{"formula": "BeCdSe2 (beryllium cadmium selenide)", "sg": "Cm", "case": "-1.5% (010) biaxial strain", "xc": "DFT (r2SCAN)", "static dielectric constant κ": 9.3}
{"formula": "La3O2S", "sg": "P-3m1", "case": "on the lattice of La3N2S", "xc": "DFT (r2SCAN)", "c-axis resistivity scaling figure of merit (ρ_0λ) [10⁻¹⁶ Ω m²]": 14.46}
{"formula": "CdI2-type SiS2", "case": "+0.75% [11-20] uniaxial strain", "xc": "rev-vdW-DF2", "cell volume per atom [Å³ per atom]": 18.4, "measured": "unstrained SiS2 (I-42d): volume 21.34 Å³/atom (diffraction)"}
{"formula": "NiPtGe (nickel platinum germanide)", "sg": "F-43m", "xc": "DFT (PBEsol)", "lowest zone-center optical phonon frequency (negative if imaginary) [cm-1]": 177.5}
{"formula": "CaAg2As2 (calcium silver arsenide)", "sg": "P-3m1", "xc": "MACE-MPA-0 (machine-learned potential)", "remark": "doubtful: it relaxed to a cell whose proportions differ from the given one's by over 8%", "lowest zone-center optical phonon frequency (negative if imaginary) [cm-1]": 51.80}
{"formula": "SiC", "sg": "Imm2", "case": "under an applied pressure of 5 GPa", "xc": "GW (G0W0 from HSE06)", "theoretical E_g (direct) [eV]": 2.705, "measured": "SiC (cubic, F-43m) at ambient pressure: smallest direct gap 6.0 eV (300 K)"}
{"formula": "BaPdCuAl", "sg": "R3m", "xc": "DFT (PBEsol)", "density [g/cc]": 5.987, "average nearest-neighbor distance [Å]": 2.700, "lattice parameter a [Å]": 4.331, "cell parameter along the c axis [Å]": 17.12, "⟨d_NN⟩ (Cu site, 6-fold coordination) [Å]": 2.596}
{"formula": "h-BN", "sg": "P63/mmc", "case": "shear strain of +4.5% between the [0001] and [1-100] directions", "xc": "r2SCAN+rVV10", "average nearest-neighbor distance [Å]": 1.444, "minimum first-shell distance around N [Å]": 1.444, "distance from N to its farthest first-shell neighbor [Å]": 1.444}
{"formula": "HfZrTa2Si2 (hafnium zirconium tantalum silicide)", "sg": "I4mm", "xc": "DFT (PBEsol)", "remark": "without LO-TO splitting", "highest-frequency Γ mode without LO–TO splitting [cm-1]": 364}
{"formula": "Cs2RbTlCl4 (cesium rubidium thallium chloride)", "sg": "I4/mmm", "xc": "PET-OMat-S+D3(BJ) (machine-learned potential)", "incompressibility [GPa]": 16}
{"formula": "Cu3PSe4", "sg": "P-43m", "xc": "DFT (LDA)", "electronic DOS in a window of about ±0.2 eV centered on the Fermi energy [states/eV per atom]": 0.341}
{"formula": "Ti3VW2Rh3Ga3", "sg": "Imm2", "xc": "MACE-MPA-0 (machine-learned potential)", "remark": "not the ground state", "Hill shear modulus [GPa]": 82.70, "modulus of elasticity (Hill average) [GPa]": 219.9, "maximum zone-centre vibrational frequency of the computational cell [cm-1]": 270.1, "TiVRhGa–TiWRhGa mixing energy (F-43m endmembers as reference) [meV atom⁻¹]": -2.369, "Poisson's ratio (Voigt–Reuss–Hill average)": 0.330, "v_L (polycrystal) [km s⁻¹]": 5.643}